Simulation summary

tetragonal Cr₂YSrO₈ (I4̄m2), neutral oxygen-site vacancy (V_O) (site 1 of 2), simulation box of 36 atoms by PBEsol => mean density of states in a window of roughly ±0.4 eV centred on EF 0.451 states/eV per atom, DOS spin polarization near EF 70.25 %, net spin magnetisation per cell 4.966 μB
triclinic Nb₅S₂ (P1̄) by r²SCAN => mean density of states in a window of roughly ±0.4 eV centred on EF 0.668 states/eV per atom
Mg2Cu3Ga (P63/mmc), Sn substituting for Ga, 1 in 6 by HSE06 => mean density of states in a window of roughly ±0.4 eV centred on EF 0.214 states/eV per atom
cubic perovskite SrFeO3 (Pm-3m) by vdW-DF2 => mean density of states in a window of roughly ±0.4 eV centred on EF 0.297 states/eV per atom, DOS spin polarization near EF -40.94 %, maximum atom-resolved spin moment 2.740 μB; vs measured: ordered moment 2.7 μB (perovskite, for Fe, 77 K, helical spin structure)
cubic NiCo₄Nb (F4̄3m), substitutional hafnium on the niobium site (Hf_Nb), site fraction 1/4 by r²SCAN+rVV10 => mean density of states in a window of roughly ±0.4 eV centred on EF 1.068 states/eV per atom, DOS spin polarization near EF -60.11 %, maximum atom-resolved spin moment 1.758 μB
trigonal Zr₃SSe₃Te₂ (P3m1) by HSE12s => mean density of states in a window of roughly ±0.4 eV centred on EF 0.150 states/eV per atom
hexagonal CoMnGe (P6₃/mmc) by PBEsol => mean density of states in a window of roughly ±0.4 eV centred on EF 0.789 states/eV per atom, DOS spin polarization near EF -11.99 %, maximum atom-resolved spin moment 2.502 μB; vs measured: ordered moment 2.4 μB (hexagonal Ni2In-type, for Mn, NMR)
cubic NiRhScY (F4̄3m), neutral antisite scandium on the rhodium sublattice (Sc_Rh), simulation box of 32 atoms by HSE06 => mean density of states in a window of roughly ±0.4 eV centred on EF 0.515 states/eV per atom
orthorhombic tungsten diphosphide, substitutional cadmium on the tungsten site (Cd_W), site fraction 1/12 by r²SCAN => mean density of states in a window of roughly ±0.4 eV centred on EF 0.212 states/eV per atom
orthorhombic Si₄GeSn₃ (Cmm2), neutral silicon-site vacancy (V_Si) (next to 1 Ge, 2 Si and 1 Sn), simulation box of 32 atoms by HSE06 => mean density of states in a window of roughly ±0.4 eV centred on EF 0.163 states/eV per atom
hexagonal Hf₄SeS (P6̄m2), neutral antisite selenium on the sulfur sublattice (Se_S), simulation box of 24 atoms by MVS => mean density of states in a window of roughly ±0.4 eV centred on EF 0.402 states/eV per atom
IrNiCu4Ag (Cm) by r²SCAN+rVV10 => mean density of states in a window of roughly ±0.4 eV centred on EF 0.663 states/eV per atom
PtPdSi (P4/nmm), neutral Pt-on-Pd antisite, 24-atom cell by HSE06 => mean density of states in a window of roughly ±0.4 eV centred on EF 0.157 states/eV per atom
orthorhombic PtNb₄ (Fmmm), neutral antisite platinum on the niobium sublattice (Pt_Nb) (next to 10 Nb and 4 Pt), simulation box of 35 atoms by r²SCAN+SOC => mean density of states in a window of roughly ±0.4 eV centred on EF 0.932 states/eV per atom
monoclinic VZrSe₄ (P2₁), neutral interstitial zirconium (Zrᵢ), simulation box of 24 atoms by HSE06 => mean density of states in a window of roughly ±0.4 eV centred on EF 0.083 states/eV per atom, DOS spin polarization near EF 18.99 %, net spin magnetisation per cell 5.998 μB, maximum atom-resolved spin moment 1.922 μB
orthorhombic InZn₂Mg₅ (Fmmm), neutral interstitial magnesium (Mgᵢ), simulation box of 32 atoms by TM => mean density of states in a window of roughly ±0.4 eV centred on EF 0.392 states/eV per atom